Q: What does r²SCAN give for MnPtO3 (space group R3c)?
A: The maximum atom-resolved spin moment is 4.158 Bohr magnetons.

Q: What does LDA give for GaAl2 (space group P-3m1, #164) (+2.4% isotropic strain within the (0001) plane) (remark: doubtful: the k-mesh, or the interpolation on it, may be too coarse)?
A: The lowest q = 0 optical phonon frequency ν_opt (minus sign if imaginary) is 69.06 1/cm.

Q: What does PET-OMat-S (machine-learned potential) give for ZrSn3Se8 (space group R-3m, #166)?
A: The K_0 is 32 GPa.

Q: What does PBEsol give for ordered Hg0.5Zn0.5S (space group P3m1, #156)?
A: The K_0 is 67 GPa.

Task: estimate the PBE+D3(BJ) result for ordered Hf0.75Zr0.25S1.75Se0.25 (space group Cm, #8) (-2.4% [010] uniaxial strain).
Answer: mean atomic volume 21.6 Å³ per atom

Q: What does PBEsol give for PbSi5C6 (space group P3m1)?
A: The ρ is 5.055 g/cm^3, the nearest-neighbor distance averaged over all atoms is 1.903 Å, the lattice constant a is 3.177 Å, the unit-cell edge length c is 15.77 Å and the average nearest-neighbor distance at the 4-coordinate Pb site is 2.161 Å.

Task: estimate the PBEsol result for TaVO5 (space group Pnma, #62) (-3.6% isotropic strain within the (001) plane).
Answer: strain energy per atom 22.63 meV atom⁻¹ and mean in-plane stress (negative in compression) -5.944 GPa

Task: estimate the PET-MAD-S 1.6 (machine-learned potential) result for HfMoN2 (space group P-6m2, #187).
Answer: Hill shear modulus 24.33 GPa, E_VRH 70.21 GPa and VRH Poisson's ratio 0.443

Task: estimate the r²SCAN result for AuTlSe2 (space group I-4m2, #119) (lattice parameters set to AgTlSe2 values).
Answer: electronic density of states near the Fermi level (within about 0.2 eV) 0.641 states/eV per atom and average electron speed at the Fermi level 4.511 10⁵ m/s

Task: estimate the HSE06 result for a 2D slab of GaTeCl.
Answer: CBM depth below vacuum 3.91 eV

Q: What does BLYP give for ordered Ga0.5Al0.5P (space group P3m1, #156) (-1.6% [0001] uniaxial strain)?
A: The average electron effective mass is 0.13 m0.

Q: What does GFN1-xTB (tight binding) give for Ti5CN4 (space group Immm, #71)?
A: The mean atomic volume is 9.3 Å³ per atom.

Q: What does HSE06@PBE give for Ba2SrSi6N2O12 (space group P3, #143) (pressure: 12 GPa)?
A: The calculated minimum direct band gap is 7.076 eV.

Q: What does PET-OMat-S (machine-learned potential) give for ordered Hf0.5Zr0.5Si2N3 (space group P3m1, #156)?
A: The mean atomic volume is 10.6 Å³ per atom.

Q: What does r2SCAN+D4 give for CuHFCl (space group R3m, #160)?
A: The calculated band gap is 1.46 eV.

Q: What does rSCAN give for YPb3 (space group Pm-3m, #221)?
A: The average electron speed at the Fermi level is 6.368 10⁵ m/s.

Task: estimate the LDA result for ordered W0.5Mo0.5O2 (space group P-6m2, #187) (+0.5% [1-100] uniaxial strain) (remark: without LO-TO splitting).
Answer: maximum zone-center phonon frequency (no LO-TO splitting) 744 1/cm

Q: What does PBE give for CsLaZr2O6 (space group Amm2) (-3% uniaxial strain along [010], other dimensions held)?
A: The nearest-neighbor distance averaged over all atoms is 2.201 Å, the shortest Cs–neighbor distance in the first coordination shell is 2.881 Å and the maximum distance from Cs to its first-shell neighbors is 3.689 Å.

Q: What does r²SCAN give for ScMnCo (space group Imma, #74) (remark: not the ground state; doubtful: it includes the strain energy of another functional's geometry)?
A: The E_form is -0.12 eV atom⁻¹.

Measurements on LaScO3 (Pnma) find a band gap of 6.0 eV (onset of optical conductivity).
Task: estimate the HSE06 result for LaScO3 (space group P3m1, #156).
Answer: calculated minimum direct band gap 5.269 eV

Task: estimate the PBE result for YZrS2 (space group R-3m) (at 3 GPa).
Answer: lattice constant a 3.773 Å, unit-cell edge length c 18.39 Å, ρ 5.368 g/cm^3, nearest-neighbor distance averaged over all atoms 2.644 Å, shortest Y–neighbor distance in the first coordination shell 2.703 Å and maximum distance from Y to its first-shell neighbors 2.703 Å

Q: What does PBE+D3 give for Sb2STe2 (space group R3m, #160) (pressure: 6 GPa)?
A: The mean atomic volume is 26.7 Å³ per atom.

Task: estimate the r2SCAN+D3(BJ) result for AlB7As8 (space group Fmm2, #42).
Answer: E_form 0.39 eV atom⁻¹

Experimentally, TiAl3 (I4/mmm) has a formation enthalpy of -146.4 kJ/mol (DO22, 298 K).
Task: estimate the PBEsol result for D022 TiAl3.
Answer: E_form -0.41 eV atom⁻¹

Q: What does PET-MAD-S 1.6 (machine-learned potential) give for a 2D slab of ZrSn3S8 (strained -2.4% along both in-plane axes)?
A: The strain energy per atom is 13.52 meV atom⁻¹ and the mean in-plane stress (σ_xx + σ_yy)/2 (negative in compression) is -2.402 N/m.

Q: What does PBEsol give for ordered Ti0.5Hf0.5Si (space group Pmmm, #47)?
A: The mean atomic volume is 15.6 Å³ per atom.

Q: What does LDA give for PbCdSSe (space group Pmm2)?
A: The E_form is -0.38 eV atom⁻¹.

Q: What does PBEsol give for Nb2CN (space group R-3m, #166) (-0.75% isotropic strain within the (10-10) plane)?
A: The strain perpendicular to the (10-10) plane is 0.547 %.

Q: What does PBEsol give for CuCoNi (space group I4mm, #107)?
A: The mean atomic volume is 10.7 Å³ per atom.

In experiments on Pd (fcc, Fm-3m), the bulk modulus is 180.8 GPa.
Task: estimate the PET-OMAD-S (machine-learned potential) result for dhcp Pd (space group P63/mmc, #194) (initial structure: P63/mmc).
Answer: K_0 198 GPa

Q: What does GFN1-xTB (tight binding) give for Co3PdSi4 (space group R3, #146) (+2% (10-10) biaxial strain, out-of-plane dimension fixed)?
A: The strain energy per atom is 10.11 meV atom⁻¹ and the mean in-plane stress (negative in compression) is 6.082 GPa.

Q: What does PBEsol+U give for SrMnF4 (space group I4/mcm, #140) (lattice parameters set to CaMnF4 values)?
A: The maximum atom-resolved spin moment is 4.705 Bohr magnetons.